Computed values

Within PET-OMat-S (machine-learned potential), BiIrP (P21/c) is found to have a shear modulus (Hill average) of 70.12 GPa, a Young's modulus (Hill average) of 177.9 GPa, a Poisson's ratio (Hill average) of 0.269, a longitudinal speed of sound in a polycrystal of 4.338 km/s, a transverse speed of sound in a polycrystal of 2.439 km/s and an elastic Debye temperature of 296.2 K.

The Pb_Ga defect in Ga2Rh2Ge (P-3m1) (1/12 substitution) was studied in HSE06, where its substitution energy equals 1.1 eV.

AlPd5CuLa2 (Cm) was studied in PBEsol (remark: doubtful: the cell and its end members may not have kept one structure), where its energy of mixing from La2Pd6Al and La2Cu6Al in the P-3m1 structure equals 2.688 meV/atom.

RuLa3Te (C2/m) was studied in PET-OMat-S (machine-learned potential), where its energy of formation equals -0.7 eV per atom.

A (11-20) slab of Ge3Si2C (P3m1) (slab thickness = 3.7 Å) was studied in PBEsol, where its electron affinity equals 4.3 eV.

Within HSE06+D3(BJ), Sn5S8Se2 (P-3m1) is found to have a computed widest gap near the Fermi level of 1.585 eV and a computed gap between filled and empty levels of 1.585 eV. In the lab, SnS1.6Se0.4 (alloy, P-3m1) shows an optical gap of 1.9 eV (300 K, piezoreflectance).

The Cd_Al defect in aluminum orthoniobate (AlNbO4) (I41md) (1/6 substitution) was studied in r²SCAN, where its net spin moment of the cell equals 1 μB and its largest spin moment on one atom equals 0.710 μB.

AlGa3P2As2 (Fmm2) was studied in HSE06, where its computed widest gap near the Fermi level equals 1.905 eV and its computed gap between filled and empty levels equals 1.905 eV.

The Al_B defect in AlB2-type molybdenum diboride (1/16 substitution) was studied in SCAN, where its density of states within about 0.4 eV of the Fermi level equals 0.460 states/eV per atom.

A (110) slab of InPdTiZr (P4mm) (slab thickness = 8.5 Å) was studied in HSEsol (remark: doubtful: it includes the strain energy of another functional's geometry), where its surface energy equals 1.6 J/m².

A (100) slab of Al2CuAgSe4 (I-42m) (slab thickness = 14.0 Å) was studied in MS0, where its ionization potential equals 5.7 eV.

The neutral V_In defect (site 2 of 2) in GaIn3Zr12 (P4/mmm) (32-atom simulation cell) was studied in r²SCAN, where its mean outward shift of the defect site's first shell of neighbours equals -0.017 Å and its largest shift of a host atom equals 0.061 Å.